Computed values

Formula  Symmetry  System  Functional  Remark  Result  experiment
InSb₂Te₄  R3̄m, No. 166  -  r2SCAN+rVV10  -  shear modulus of elasticity 14 GPa; Young's modulus of elasticity 38 GPa  -
copper magnesium tin telluride Cu₂MgSnTe₄  I4̄2m, No. 121  -  HSE  -  mean atomic volume 30.2 Å³ per atom  -
Y₅Cd₄Al intermetallic  P4/mmm, No. 123  (001) surface plane  r²SCAN  -  γ_surf 1.24 J/m^2  -
BaMg5In2  Immm  spin-orbit: if heavy  isotropic Eliashberg theory in r2SCAN  -  isotropic Migdal–Eliashberg critical temperature 0.0 K  -
manganese tin hydride Mn₃SnH  Pm3̄m, No. 221  -  r²SCAN  -  calculated VBM–CBM gap 0.00 eV  -
β-HgO₂  -  -  r2SCAN with the gap of HSE06, with independent particles  -  largest principal static electronic refractive index n(0) 2.43; E0 (Wemple-DiDomenico model) 5.5 eV  -
cesium sodium gallium hydride CsNaGa₂H₈  R3̄, No. 148  -  perturbation theory (r2SCAN)  -  electronic contribution to the dielectric constant as entered in AMSET 2.6  -
Pd₃Te₂Se₆  R3̄, No. 148  -  r²SCAN  -  mean atomic volume 23.4 Å³ per atom  -
Gd₄O₄Se₃  Amm2, No. 38  -  r2SCAN+rVV10  -  bulk modulus B0 96 GPa  -
calcite-type GaBO₃  -  -  HSE  -  calculated VBM–CBM gap 6.24 eV  -
Y₃MgAl intermetallic  Cmcm, No. 63  wavelength: 555, thickness: 200  GGA-PBEsol  -  CIE b* 1; CIELAB chroma 1; solar absorptance of a flat surface 43 %; light transmittance τv of a layer of thickness 200 nm under daylight illumination 0.00 %; energy width of the hyperbolic regime 0.00 eV; polarization contrast in reflectance at 555 nm 3 points  -
Sn₂GeSi  I4̄2d, No. 122  -  r²SCAN  -  E_form 0.09 eV per atom  -
wolframite-type MgWO₄ (010) surface  P2/c, No. 13  -  r2SCAN+U  -  γ_surf 0.67 J/m^2  -
Pd₄Cu₃Al₂ intermetallic  I4/mmm, No. 139  -  r²SCAN  -  mean atomic volume 13.3 Å³ per atom  -
Ga₇Pb₂ intermetallic  P3̄1m, No. 162  -  r²SCAN  -  net magnetic moment μ 0.00 μ_B/atom  -
CdAl4As4S  Cm  temperature: 300, grain: 20  r²SCAN  -  κL along c at 300 K (r2SCAN-BTE) 10.36 W/(m K)  -
Bi₃Te₂Se₂  R3̄m, No. 166  -  r2SCAN+rVV10  -  ρ 7.77 g/cc; energy above the lowest-energy combination of other phases 64 meV/atom; E_coh 2.84 eV per atom; Fermi-level density of states 0.38 per eV per atom  -
double perovskite Ba₂InSbO₆  -  -  r²SCAN  -  E_form -2.41 eV per atom  -
BeHgSi₂P₄  I4̄, No. 82  -  r2SCANh  -  calculated smallest direct band-gap energy Eg,dir 2.22 eV; calculated electronic band gap Eg with SOC included 1.90 eV; ρ 4.31 g/cc; energy above the lowest-energy combination of other phases 36 meV/atom  -
Hf2ZrN4  Pnma  -  r2SCAN+rVV10  -  ρ 10.40 g/cc; energy above the lowest-energy combination of other phases 51 meV/atom; E_coh 7.39 eV per atom  -
indium vanadium oxide In₃VO₆  R3̄, No. 148  -  r²SCAN  the magnetic order is undecided  largest atomic magnetic moment 1.53 Bohr magnetons; saturation magnetisation μ_0M_s 0.00 T; energy advantage of parallel spin alignment over the best alternative arrangement 0.0 meV per magnetic atom  -
monoclinic V6C5  C2/m  -  r²SCAN  -  mean atomic volume 9.7 Å³ per atom  V6C5 (P3112): volume 9.79 Å³/atom (diffraction)
iron rhodium sulfide FeRhS₄  P2₁/c, No. 14  -  r²SCAN  -  largest atomic magnetic moment 0.50 Bohr magnetons; saturation magnetisation μ_0M_s 0.12 T; magnitude of the spin polarization at the Fermi level 72 %; energy advantage of parallel spin alignment over the best alternative arrangement 12 meV per magnetic atom  -
MgAl₂SiN₄  Pmn2₁, No. 31  -  the Bethe-Salpeter equation for an X-ray absorption spectrum (on r2SCAN's bands)  at one of N's 3 sites  σ_abs at the first N K-edge XAS peak (BSE) 3.22 Mb  -